| formula | symmetry | case | theory | mean atomic volume [A^3/atom] | expt. |
|---|---|---|---|---|---|
| cubic PdCo3 | No. 221 | - | EAM (force field) | 12.3 | - |
| WMo3O12 | Pm | - | rVV10 | 12.9 | - |
| trigonal Cd2Hg2S3Se | No. 156 | (10-10) in-plane biaxial strain of +2% | DFT (PBE) | 27.9 | - |
| orthorhombic magnesium germanium nitride | - | - | PBE+D3 | 12.1 | - |
| cubic barium dichloride | No. 225 | uniaxial strain ε = +0.5% along [001] | MACE-MPA-0 (machine-learned potential) | 34.2 | unstrained BaCl2 (Fm-3m): volume 32.95 Å³/atom (diffraction) |
| hexagonal tungsten monophosphide (WP) | No. 194 | - | DFT (PBEsol) | 14.3 | WP (Pnma): volume 14.39 Å³/atom (diffraction) |
| tetragonal manganese disilicide (MnSi2) | No. 140 | - | revTPSS | 12.2 | - |
| monoclinic titanium orthosilicate (TiSiO4) | No. 5 | uniaxial strain ε = +4.5% along [001] | revPBE | 19.1 | - |